Formula & Space group & System & Functional & Remark & Result & experiment \\
\hline
Au2AlBSe4 & I-4 & - & PBEsol+D3 & doubtful & hole mass (harmonic mean over directions) 0.181 m_e & - \\
CoPtNiSi3 & Pmm2 & -1.2% uniaxial strain along [100] & hybrid DFT (HSE06) & - & theoretical band gap 0.00 eV & - \\
Ba4Se3 & R-3m & - & rev-vdW-DF2 & - & density of states within about 0.2 eV of the Fermi level 0.416 states/eV per atom; shear modulus (Hill average) 12.20 GPa; Young's modulus (Hill average) 31.74 GPa; Poisson's ratio (Hill average) 0.300; longitudinal speed of sound in a polycrystal 3.108 km/s; transverse speed of sound in a polycrystal 1.660 km/s & - \\
SrPS4 & P-1 & - & DFT (LDA) & - & hole mass (harmonic mean over directions) 0.767 m_e & - \\
ordered ZrSe0.5S0.5 & Ama2 & - & TM & - & theoretical band gap 0.00 eV & - \\
AgFe2SbTe4 & Aem2 & +1.2% isotropic strain within the (001) plane & SevenNet-0 (machine-learned potential) & - & volume 31.2 Å³ per atom & - \\
C4Cl3CoO4Ge & R3 & - & r2SCAN+D3(BJ) & - & volume 19.1 Å³ per atom & - \\
antifluorite K2ReCl6 & - & uniaxial [001] strain of +3%, laterally clamped & DFT-PBEsol & not the ground state & net moment 0.33 μB per atom & - \\
ordered Ti2Al0.5Ga0.5C & P-6m2 & - & DFT (LDA) & - & volume 13.1 Å³ per atom & - \\
ordered ZrNiSi0.75Ge0.25 & Pm & - & DFT-PBEsol & - & energy of formation -0.96 eV per atom & - \\
BeZn3Se4 & P-43m & +3% [001] uniaxial strain & DFT (r2SCAN) & - & hole mass (harmonic mean over directions) 0.354 m_e; energy relative to the unstrained cell 3.762 meV/atom; uniaxial stress, positive in tension 1.950 GPa & - \\
Rb4HfSe4 & I-42m & - & MS-PBEl & - & mean electron mass 0.61 electron masses & - \\
Na2NiO3 & C2/m & - & DFT-PBEsol & - & shear modulus (Hill average) 64.47 GPa; Young's modulus (Hill average) 161.7 GPa; Poisson's ratio (Hill average) 0.254; longitudinal speed of sound in a polycrystal 6.829 km/s; transverse speed of sound in a polycrystal 3.921 km/s & - \\
ZrW2Se8 & P-3m1 & - & rVV10 & - & volume 29.6 Å³ per atom & - \\
TiMoCN & P4/mmm & - & DFT (r2SCAN) & - & volume 10.0 Å³ per atom & - \\
ZnHF & Pmn21 & - & DFT (r2SCAN) & - & mean electron mass 0.34 electron masses & - \\
Ti3S4Te2 & C2/m & - & r2SCAN+D3(BJ) & - & mean distance from the Ti site to its first shell of neighbours 2.496 Å & - \\
RbKTiCl6 & I-4 & - & PET-OMAD-S+D3(BJ) (machine-learned potential) & without LO-TO splitting & top optical phonon 338 cm⁻¹ & - \\
Zr2In2C & R-3m & - & DFT (r2SCAN) & - & density of states within about 0.2 eV of the Fermi level 0.395 states/eV per atom & - \\
FePt & Amm2 & - & optPBE-vdW & - & net moment 1.62 μB per atom & FePt (P4/mmm): saturation moment per atom = 1.7 μB (magnetization) \\
CaZnOTe & P63mc & - & TM & - & mean electron mass 0.26 electron masses & - \\
ScAsO4 & P21/c & - & SevenNet-l3i5 (machine-learned potential) & - & bulk modulus 174 GPa & - \\
CaK2I4 & C2/m & - & hybrid DFT (HSE06) & - & theoretical band gap 4.60 eV & - \\
KAgCl3 & C2/c & - & DFT (LDA) & doubtful: it includes the strain energy of another functional's geometry & energy of formation -1.17 eV per atom & - \\
Ti2MnFeIr2Al2 & P-4m2 & - & MACE-MPA-0 (machine-learned potential) & - & volume 13.7 Å³ per atom & - \\
VNi7 & P-6m2 & lattice fixed to that of HfNi7 & DFT (r2SCAN) & doubtful: the average over energy may be far from the value at the Fermi level itself, and can even change the other way & density of states within about 0.2 eV of the Fermi level 1.432 states/eV per atom & - \\
La2Rh3Al & R-3m & - & hybrid DFT (HSE06) & - & lowest optical phonon at the zone centre (negative if imaginary) 84.34 cm⁻¹ & - \\
Ta7Ni & Im-3m & - & PET-OMat-S (machine-learned potential) & - & volume 17.3 Å³ per atom & - \\
Pt2CoAl4 & P4/mmm & - & hybrid DFT (HSE06) & - & energy of formation -1.02 eV per atom & - \\
GaBSb2 & P-4m2 & - & MACE-MPA-0 (machine-learned potential) & - & elastic constant C44 38.25 GPa; Poisson's ratio (Hill average) 0.324; Vickers hardness (empirical estimate) 3.835 GPa; longitudinal speed of sound in a polycrystal 4.130 km/s; transverse speed of sound in a polycrystal 2.109 km/s; elastic Debye temperature 245.4 K & - \\
ordered WTe1.25S0.75 & Cm & - & hybrid DFT (HSE06) & - & theoretical smallest direct gap 1.454 eV & - \\
TaN & P-62m & +1% [1-100] uniaxial strain & MACE-MPA-0 (machine-learned potential) & - & volume 11.2 Å³ per atom & unstrained TaN (P-62m): volume = 11.34 Å³/atom (diffraction) \\